Simulation summary

Q: What does r²SCAN give for Hf3ZrN2 [P-3m1]?
A: The a-axis length is 6.477 Å and the length of lattice vector c is 5.192 Å.

Q: What does r²SCAN+D3(BJ) give for a platinum substitutional on germanium (Pt_Ge) in GeS2 [P42/nmc, No. 137] (1 in every 8 substituted)?
A: The a-axis length is 3.460 Å, the length of lattice vector c is 10.87 Å, the average bond length at the dopant site (4 nearest neighbors) is 2.273 Å and the ΔV_atom/V_atom is -1.797 %.

Task: estimate the GGA-PBEsol result for a manganese substitutional on thallium (Mn_Tl) (9-fold site) in Tl3FeCl5 [Fmmm, No. 69] (1 in every 12 substituted).
Answer: a-axis length 11.72 Å, unit cell dimension b 11.35 Å, length of lattice vector c 14.52 Å, average bond length at the dopant site (9 nearest neighbors) 3.292 Å and ΔV_atom/V_atom -0.377 %

Q: What does r²SCAN give for a lithium substitutional on niobium (Li_Nb) in Cr3Si-type Nb3Pt (1 in every 24 substituted)?
A: The a-axis length is 5.159 Å, the average bond length at the dopant site (14 nearest neighbors) is 2.979 Å and the ΔV_atom/V_atom is -0.724 %.

Q: What does r²SCAN give for a cadmium substitutional on indium (Cd_In) (next to 1 As and 3 P) in In2GaP2As [Cm, No. 8] (1 in every 12 substituted)?
A: The a-axis length is 13.64 Å, the unit cell dimension b is 4.073 Å, the length of lattice vector c is 5.875 Å, the average bond length at the dopant site (4 nearest neighbors) is 2.567 Å and the ΔV_atom/V_atom is -0.202 %.

Q: What does rev-vdW-DF2 give for W3MoS3Se5 [P3m1, No. 156]?
A: The a-axis length is 3.250 Å and the length of lattice vector c is 25.65 Å.

Q: What does r²SCAN+D3(BJ) give for an aluminum substitutional on tin (Al_Sn) in MoReSn2S8 [P-6m2, No. 187] (12.5% Al doping)?
A: The a-axis length is 3.372 Å, the length of lattice vector c is 24.11 Å, the average bond length at the dopant site (6 nearest neighbors) is 2.440 Å and the ΔV_atom/V_atom is -1.708 %.

Task: estimate the r²SCAN result for YRuRh2C [P4/mmm, No. 123].
Answer: a-axis length 4.161 Å and length of lattice vector c 4.113 Å

Task: estimate the r²SCAN result for Pd3AuZn4 [P4/mmm, No. 123].
Answer: a-axis length 2.926 Å, length of lattice vector c 13.41 Å, calculated density 11.24 g/cm^3, average nearest-neighbor distance 2.648 Å and shortest interatomic distance 2.630 Å

Task: estimate the r²SCAN result for a sulfur substitutional on nitrogen (S_N) in Ca2PtAuN [P4/mmm, No. 123] (1 in every 8 substituted).
Answer: a-axis length 5.019 Å, length of lattice vector c 3.931 Å, average bond length at the dopant site (2 nearest neighbors) 2.228 Å and ΔV_atom/V_atom 3.085 %

Task: estimate the r²SCAN result for Hg substituting for Au in La3AuGa3Ge2 [P31m] (1 in 6).
Answer: a-axis length 7.429 Å, length of lattice vector c 4.416 Å, average bond length at the dopant site (9 nearest neighbors) 2.951 Å and ΔV_atom/V_atom 0.650 %

Q: What does r²SCAN give for La5Si3O [P63/mcm]?
A: The a-axis length is 8.946 Å and the length of lattice vector c is 6.724 Å.

Task: estimate the GGA-PBEsol result for CeCoSb2 [P4/nmm, No. 129].
Answer: a-axis length 4.314 Å, length of lattice vector c 9.376 Å, calculated density 8.422 g/cm^3, average nearest-neighbor distance 2.803 Å and shortest interatomic distance 2.547 Å

Task: estimate the GGA-PBEsol result for a thin film exposing the (110) face of VIrCuGa (thickness ≈ 10 Å).
Answer: a-axis length 4.207 Å, unit cell dimension b 5.950 Å, average nearest-neighbor distance 2.494 Å and thickness t measured between outermost atomic centres 8.689 Å

Q: What does r²SCAN give for a silicon substitutional on aluminum (Si_Al) (site 4 of 4) in Ag3Al4 [R3m, No. 160] (1 in every 16 substituted)?
A: The a-axis length is 2.896 Å, the length of lattice vector c is 47.31 Å, the average bond length at the dopant site (12 nearest neighbors) is 2.845 Å and the ΔV_atom/V_atom is -0.470 %.

Q: What does r²SCAN give for MgHg2ZnTe4 [R3m, No. 160]?
A: The a-axis length is 4.552 Å and the length of lattice vector c is 44.54 Å.

Task: estimate the r²SCAN+D3(BJ) result for a tantalum substitutional on niobium (Ta_Nb) in 3R-NbSe2 (25% Ta doping).
Answer: a-axis length 3.462 Å, length of lattice vector c 19.17 Å, average bond length at the dopant site (6 nearest neighbors) 2.584 Å and ΔV_atom/V_atom 0.330 %

Task: estimate the r²SCAN result for a zinc substitutional on lithium (Zn_Li) (6-fold site) in Li2MgCoF6 [R3, No. 146] (1 in every 8 substituted).
Answer: a-axis length 5.081 Å, length of lattice vector c 13.81 Å, average bond length at the dopant site (6 nearest neighbors) 2.035 Å and ΔV_atom/V_atom 2.133 %

Task: estimate the r²SCAN result for MgCoZn12 [C2/m].
Answer: a-axis length 10.70 Å, unit cell dimension b 7.156 Å and length of lattice vector c 5.354 Å

As measured, SrAg2GeS4 (tetragonal, I-42m) has a density of 4.688 g/cm³ (calculated from X-ray cell).
Q: What does HSE give for SrAg2GeS4 [I222, No. 23]?
A: The a-axis length is 6.797 Å, the unit cell dimension b is 6.961 Å, the length of lattice vector c is 7.713 Å, the calculated density is 4.589 g/cm^3, the average nearest-neighbor distance is 2.405 Å and the mean nearest-neighbour (NN) distance of strontium for a coordination number of 8 is 3.233 Å.

Q: What does r²SCAN give for FeAl2 [Fddd]?
A: The a-axis length is 4.593 Å, the unit cell dimension b is 7.693 Å and the length of lattice vector c is 8.516 Å.

Q: What does r²SCAN give for CoTi2Si2 [P4/mbm, No. 127]?
A: The a-axis length is 5.897 Å and the length of lattice vector c is 3.909 Å.

Task: estimate the r²SCAN result for a lutetium substitutional on titanium (Lu_Ti) (3-fold site) in TiO [P-62m, No. 189] (1 in every 18 substituted).
Answer: a-axis length 5.006 Å, length of lattice vector c 2.879 Å, average bond length at the dopant site (3 nearest neighbors) 2.095 Å and ΔV_atom/V_atom 1.528 %

Q: What does r²SCAN give for Ta3NbC2N2 [P-6m2, No. 187]?
A: The a-axis length is 2.993 Å, the length of lattice vector c is 11.48 Å, the calculated density is 12.82 g/cm^3, the average nearest-neighbor distance is 2.220 Å and the shortest interatomic distance is 2.206 Å.

In the lab, DyCu2In (Fm-3m) shows a = 6.593 Å (diffraction).
Q: What does GGA-PBEsol give for DyCu2In [Fm-3m]?
A: The a-axis length is 6.534 Å.

Q: What does r²SCAN give for Ba2SrBr6 [P31m, No. 157]?
A: The a-axis length is 8.493 Å and the length of lattice vector c is 4.707 Å.

Task: estimate the HSE result for CsCuS [Cmcm, No. 63].
Answer: a-axis length 5.366 Å, unit cell dimension b 14.95 Å, length of lattice vector c 5.192 Å, calculated density 3.645 g/cm^3, average nearest-neighbor distance 2.613 Å and shortest interatomic distance 2.158 Å

Experimentally, GdBi (Fm-3m) has a = 6.32 Å (rock salt).
Q: What does GGA-PBEsol give for GdBi [Fm-3m]?
A: The a-axis length is 6.293 Å, the calculated density is 9.761 g/cm^3, the average nearest-neighbor distance is 3.147 Å and the shortest interatomic distance is 3.147 Å.

Q: What does r²SCAN give for TiNiCu2 [P21/m, No. 11]?
A: The a-axis length is 5.099 Å, the unit cell dimension b is 3.770 Å, the length of lattice vector c is 5.547 Å, the calculated density is 7.842 g/cm^3, the average nearest-neighbor distance is 2.462 Å and the lattice angle β of the conventional cell is 111.9 degrees.

Q: What does GGA-PBEsol give for MnCoGa [I4mm, No. 107]?
A: The a-axis length is 2.959 Å, the length of lattice vector c is 8.280 Å, the calculated density is 8.410 g/cm^3, the average nearest-neighbor distance is 2.477 Å and the shortest interatomic distance is 2.471 Å.

Q: What does r²SCAN give for a cadmium substitutional on aluminum (Cd_Al) (site 3 of 3) in In2Ga2Al3As7 [Cm, No. 8] (1 in every 9 substituted)?
A: The a-axis length is 7.113 Å, the unit cell dimension b is 4.106 Å, the length of lattice vector c is 23.70 Å, the average bond length at the dopant site (4 nearest neighbors) is 2.611 Å and the ΔV_atom/V_atom is 0.894 %.

Task: estimate the r²SCAN result for Sr4Ir2CdIn3 [Cm, No. 8] (remark: doubtful: the k-mesh, or the interpolation on it, may be too coarse).
Answer: a-axis length 12.02 Å, unit cell dimension b 4.346 Å and length of lattice vector c 12.09 Å